Compound  Space group  Case  Functional  Result  experiment
YScGa2O6  P-3m1  +3% biaxial strain in the (10-10) plane, other dimensions held  CHGNet 0.3.0 (machine-learned potential)  E_strain 24.60 meV/atom; average in-plane normal stress (+ tensile, − compressive) 10.10 GPa  -
cubic Cs  Im-3m, cubic  -0.8% strain applied along the [001] axis  PBEsol  volume per atom 108 A^3/atom  unstrained Cs (Im-3m): volume 110.45 Å³/atom (5 K, diffraction)
trigonal GaAlAs2  P3m1, trigonal  -  PBEsol  theoretical density 4.485 g/cc; nearest-neighbor distance averaged over all atoms 2.454 Å; length of lattice vector a 4.000 Å; lattice parameter c 6.587 Å; ⟨d⟩ from the As site to its 4 NNs 2.457 Å  -
ZrSnSe4  -  free-standing 2D crystal, -2.4% in-plane uniaxial strain perpendicular to the shortest lattice vector  PBE  in-plane transverse strain 0.925 %  -
MnFeTe2  P-3m1  +0.5% biaxial strain in the (0001) plane  PBEsol  length of lattice vector a 4.090 Å; lattice parameter c 5.192 Å; theoretical density 8.078 g/cc; nearest-neighbor distance averaged over all atoms 2.616 Å; shortest bond length from Mn to its first coordination sphere 2.596 Å; distance from Mn to its farthest first-shell neighbor 2.757 Å  -
cubic NiAsSe  P213, cubic  external pressure of 8 GPa  rSCAN  DOS within ~0.4 eV of E_F 0.446 states/eV per atom  -
NaNbO3  R3m  -1.5% biaxial strain in the (0001) plane  HSE06  calculated bandgap 3.8 eV  unstrained NaNbO3 (perovskite, Pbcm): band gap 3.3 eV
SnSiTe  P4/nmm  +1.6% biaxial strain in the (001) plane  rev-vdW-DF2  DOS within ~0.2 eV of E_F 0.460 states/eV per atom; average in-plane normal stress (+ tensile, − compressive) 1.562 GPa  -